First-principles data

Formula & Symmetry & experimental value & Method & Remark & Magnetic moment [μB per atom] \\
\hline
K2Ba2OTe2 & I4/mmm & - & DFT-r2SCAN & - & 0.00 \\
NaScSe2 & P3m1 & - & r2SCAN+rVV10 & - & 0.00 \\
cubic NaPtH3 & Pm-3m, no. 221 & - & DFT-r2SCAN & - & 0.00 \\
hexagonal antimony arsenide & P6_3mc, no. 186 & - & r2SCAN+rVV10 & - & 0.00 \\
rhombohedral LiNiIrH7 & R3m, no. 160 & - & DFT-PBEsol & - & 0.00 \\
trigonal CdZnSe2 & P3m1, no. 156 & - & r2SCAN+rVV10 & - & 0.00 \\
Sr2H2IBr & P4mm & - & DFT-r2SCAN & - & 0.00 \\
monoclinic BaCaAs2O7 & C2, no. 5 & - & r2SCAN+rVV10 & - & 0.00 \\
post-perovskite calcium iridate & - & saturation moment per atom = 0.008 μB (polycrystal, 5 K, SQUID magnetometry) & DFT-r2SCAN & the magnetic order is undecided & 0.00 \\
KBH4 & P3m1 & - & DFT-r2SCAN & - & 0.00 \\
rhombohedral Na2BiSbO6 & R3, no. 146 & - & DFT-r2SCAN & - & 0.00 \\
triclinic SbPSO7 & P1, no. 1 & - & r2SCAN+rVV10 & - & 0.00 \\